When Ba3Ti2O7 (space group Fmm2) is calculated with r²SCAN, the electronic permittivity is 4.87, the lowest optical vibration at Γ is 79 cm⁻¹, the highest vibration at Γ, with the longitudinal shift is 657 cm⁻¹ and the mean frequency of the polar vibrations is 199 cm⁻¹.
When CaC4O4 (space group C2/m) is calculated with r²SCAN, the electronic permittivity is 2.95, the lowest optical vibration at Γ is 54 cm⁻¹ and the highest vibration at Γ, with the longitudinal shift is 1843 cm⁻¹.
We ran r²SCAN on defect chalcopyrite HgAl2Te4 and found that its electronic permittivity is 8.28.
When CsBa2LuS4 (space group No. 65) is calculated with r²SCAN, the electronic permittivity is 4.61.
We ran r²SCAN on ZrVO3(PO4) (space group No. 148) and found that its electronic permittivity is 3.41, its lowest optical vibration is 14 cm⁻¹, its highest vibration at Γ, with the longitudinal shift is 1220 cm⁻¹, its largest principal Born charge of Zr is 7.67 e and its largest principal refractive index is 1.85.
When Li4WO5 (space group P-1) is calculated with HSE, the electronic permittivity is 3.52, the lowest optical vibration at Γ is 64 cm⁻¹ and the highest vibration at Γ, with the longitudinal shift is 880 cm⁻¹.
We ran r²SCAN on Ca2ScSbO6 (space group P21/c) and found that its electronic permittivity is 3.89, its lowest optical vibration at Γ is 115 cm⁻¹, its highest vibration at Γ, with the longitudinal shift is 752 cm⁻¹ and its mean frequency of the polar vibrations is 211 cm⁻¹.
We ran LDA on Sc2ZrO5 (space group No. 2) and found that its electronic permittivity is 4.95, its lowest optical vibration at Γ is 121 cm⁻¹, its highest vibration at Γ, with the longitudinal shift is 753 cm⁻¹ and its mean frequency of the polar vibrations is 264 cm⁻¹.
When BiPoI (space group No. 156) is calculated with r²SCAN, the electronic permittivity is 12.60.
We ran r²SCAN on LiBeAs (space group P4/nmm) and found that its electronic permittivity is 8.08, its lowest optical vibration at Γ is 123 cm⁻¹, its highest vibration at Γ, with the longitudinal shift is 570 cm⁻¹, its lowest polar vibration is 214 cm⁻¹ and its static birefringence is 0.69.
We ran r²SCAN on Rb3BAs2 (space group No. 15) and found that its electronic permittivity is 4.25.
We ran r²SCAN on Zn4B6O13 (space group No. 217) and found that its electronic permittivity is 3.11.
We ran r²SCAN on SnSO4 (space group No. 62) and found that its electronic permittivity is 3.18, its lowest optical vibration at Γ is 23 cm⁻¹ and its highest vibration at Γ, with the longitudinal shift is 1249 cm⁻¹.
When CsBePO4 (space group No. 62) is calculated with r²SCAN, the electronic permittivity is 2.63.
We ran r²SCAN on K2Si4O9 (space group No. 5) and found that its electronic permittivity is 2.19, its lowest optical vibration is 2 cm⁻¹ and its highest vibration at Γ, with the longitudinal shift is 1281 cm⁻¹.
We ran r²SCAN on Na3VO4 (space group No. 121) and found that its electronic permittivity is 2.76, its lowest optical vibration is -77 cm⁻¹ and its highest vibration at Γ, with the longitudinal shift is 894 cm⁻¹.
We ran GGA-PBEsol on Au3TaTe4 (space group No. 215) and found that its electronic permittivity is 10.69, its lowest optical vibration at Γ is 36 cm⁻¹ and its highest vibration at Γ, with the longitudinal shift is 191 cm⁻¹.
When K2TaNbO6 (space group R3m) is calculated with GGA-PBEsol, the electronic permittivity is 5.56, the lowest optical vibration at Γ is 132 cm⁻¹, the highest vibration at Γ, with the longitudinal shift is 901 cm⁻¹, the static birefringence is 2.39 and the lowest polar vibration is 132 cm⁻¹.
When LiMgBO3 (space group No. 176) is calculated with r²SCAN, the electronic permittivity is 2.66, the lowest optical vibration is 188 cm⁻¹, the highest vibration at Γ, with the longitudinal shift is 1403 cm⁻¹ and the polar coupling factor 1/ε∞ − 1/ε0 is 0.244.
When TeO2 (space group No. 113) is calculated with r²SCAN, the electronic permittivity is 4.14. In experiments on TeO2 (alpha, tetragonal paratellurite, P41212), the electronic permittivity is 5.38 (single crystal, along c, 300 K, FT-IR reflectance).
We ran r²SCAN on RbBrF6 (space group No. 166) and found that its electronic permittivity is 2.34, its lowest optical vibration at Γ is -22 cm⁻¹ and its highest vibration at Γ, with the longitudinal shift is 592 cm⁻¹.
We ran r²SCAN on Ba2HfTe2Se2 (space group No. 62) and found that its electronic permittivity is 5.91.
When KAgBr2 (space group No. 166) is calculated with r²SCAN, the electronic permittivity is 3.39, the lowest optical vibration is 61 cm⁻¹, the highest vibration at Γ, with the longitudinal shift is 172 cm⁻¹ and the frequency of Ag in step with its own copies is 60 cm⁻¹.
We ran r²SCAN on CsBi3S5 (space group No. 62) and found that its electronic permittivity is 8.65.
We ran r²SCAN on PtGeSe (space group No. 29) and found that its electronic permittivity is 19.17, its lowest optical vibration is 101 cm⁻¹, its highest vibration at Γ, with the longitudinal shift is 276 cm⁻¹, its largest principal refractive index is 4.40 and its mean Born charge of Pt is -2.56 e.
When brannerite-type ThTi2O6 is calculated with HSE, the electronic permittivity is 4.60, the lowest optical vibration at Γ is 112 cm⁻¹ and the highest vibration at Γ, with the longitudinal shift is 834 cm⁻¹.
We ran r²SCAN on NaSbO2 (space group No. 15) and found that its electronic permittivity is 4.08, its lowest optical vibration at Γ is 59 cm⁻¹, its highest vibration at Γ, with the longitudinal shift is 661 cm⁻¹, its lowest polar vibration is 59 cm⁻¹ and its static birefringence is 2.27.
We ran r²SCAN on LuZrF7 (space group No. 4) and found that its electronic permittivity is 2.27, its lowest optical vibration at Γ is 29 cm⁻¹ and its highest vibration at Γ, with the longitudinal shift is 643 cm⁻¹.
We ran r²SCAN on PbLuInS4 (space group No. 62) and found that its electronic permittivity is 8.20, its lowest optical vibration at Γ is 20 cm⁻¹, its highest vibration at Γ, with the longitudinal shift is 341 cm⁻¹ and its mean frequency of the polar vibrations is 39 cm⁻¹.
We ran r²SCAN on PrYCl6 (space group No. 174) and found that its electronic permittivity is 3.59, its lowest optical vibration at Γ is 95 cm⁻¹, its highest vibration at Γ, with the longitudinal shift is 267 cm⁻¹, its width of negative permittivity between 30 and 330 cm⁻¹ is 79 cm⁻¹ and its lowest polar vibration is 156 cm⁻¹.
When Nd2Ti2O5Se2 (space group No. 139) is calculated with r²SCAN, the electronic permittivity is 6.88, the lowest optical vibration is 53 cm⁻¹, the highest vibration at Γ, with the longitudinal shift is 1017 cm⁻¹ and the largest principal Born charge of Ti is 8.03 e.
When Li4NCl (space group No. 166) is calculated with r²SCAN, the electronic permittivity is 3.68, the lowest optical vibration is 138 cm⁻¹, the highest vibration at Γ, with the longitudinal shift is 705 cm⁻¹ and the polar coupling factor 1/ε∞ − 1/ε0 is 0.160.